First-principles data

Calculations on eta2-AlCu (+4.5% uniaxial strain along [001]) with MACE-MPA-0 (machine-learned potential) yield an average volume per atom of 14 Å^3/atom. In the lab, unstrained AlCu (C2/m) shows a volume of 14.03 Å³/atom (diffraction).
Calculations on PbSiCl6 in C2 (+1.2% uniaxial strain along [100]) with MACE-MPA-0+D3(BJ) (machine-learned potential) yield an average volume per atom of 29 Å^3/atom.